Calculated properties

A substitutional F impurity at the O site (3-fold site) in K2 Li2 O4 Rh1 (C2/m) (1 out of 16) was studied in HSE06 hybrid DFT, where its theoretical largest Eg near the Fermi energy equals 0.892 eV, its theoretical energy separation between the highest filled and lowest empty states equals 0.440 eV, its net spin magnetization integrated over the cell equals 3 Bohr magnetons and its maximum site-projected spin moment equals 0.711 Bohr magnetons. Ba4 O6 Pt1 (R-3c) was studied in HSE06 hybrid DFT, where its theoretical largest Eg near the Fermi energy equals 3.403 eV and its theoretical energy separation between the highest filled and lowest empty states equals 3.403 eV. A substitutional As impurity at the In site in chalcopyrite silver indium disulfide (I-42d) (1 out of 10) was studied in BLYP, where its theoretical largest Eg near the Fermi energy equals 0.638 eV and its theoretical energy separation between the highest filled and lowest empty states equals 0.638 eV. As measured, undoped AgInS2 (chalcopyrite, I-42d) has a band gap of 1.9 eV. A substitutional Ti impurity at the In site in CuAu-type copper indium disulfide (1 out of 8) was studied in DFT-LDA, where its theoretical largest Eg near the Fermi energy equals 0.213 eV and its theoretical energy separation between the highest filled and lowest empty states equals 0.000 eV. In the lab, undoped CuInS2 (chalcopyrite, I-42d) shows a band gap of 1.53 eV (single crystal, 300 K, spectroscopic ellipsometry). Within GGA-PBEsol, a substitutional Mn impurity at the Cu site in Ag3 Cl4 Cu1 (I-42m) (1 out of 4) (remark: doubtful: the moment doesn't fit the electron count, so bands are partly filled on this k-mesh) is found to have a theoretical largest Eg near the Fermi energy of 0.379 eV and a theoretical energy separation between the highest filled and lowest empty states of 0.000 eV. A substitutional Br impurity at the Cl site (site 2 of 2) in Cl5 Fr2 O1 Ta1 (I4mm) (1 out of 20) was studied in DFT-LDA, where its theoretical largest Eg near the Fermi energy equals 2.560 eV and its theoretical energy separation between the highest filled and lowest empty states equals 2.560 eV. CdZn2S3 (P31m) was studied in HSE06 hybrid DFT, where its theoretical largest Eg near the Fermi energy equals 2.873 eV and its theoretical energy separation between the highest filled and lowest empty states equals 2.873 eV. Within B3PW91, a substitutional Cd impurity at the Zn site in stannite Ag2ZnSnTe4 (1 out of 4) is found to have a theoretical largest Eg near the Fermi energy of 0.732 eV and a theoretical energy separation between the highest filled and lowest empty states of 0.732 eV. Al2 Ga4 P3 Sb3 (Pm) was studied in B1WC, where its theoretical largest Eg near the Fermi energy equals 0.541 eV and its theoretical energy separation between the highest filled and lowest empty states equals 0.541 eV. A neutral F interstitial defect in Ge1 N3 Sr3 (R-3) (28-atom simulation cell) was studied in HSE06 hybrid DFT, where its theoretical largest Eg near the Fermi energy equals 0.847 eV and its theoretical energy separation between the highest filled and lowest empty states equals 0.000 eV. Neutral antisite Ga on the Al sublattice (site 5 of 6) in Al6 As1 Ga1 P6 (R3m) (42-atom simulation cell) was studied in HSE06 hybrid DFT, where its theoretical largest Eg near the Fermi energy equals 2.038 eV and its theoretical energy separation between the highest filled and lowest empty states equals 2.038 eV. Within HISS, a substitutional Cu impurity at the Ge site in a sheet of germanium(II) sulfide (1 out of 16) is found to have a theoretical largest Eg near the Fermi energy of 2.513 eV, a theoretical energy separation between the highest filled and lowest empty states of 0.849 eV, a net spin magnetization integrated over the cell of 1 Bohr magnetons and a maximum site-projected spin moment of 0.413 Bohr magnetons.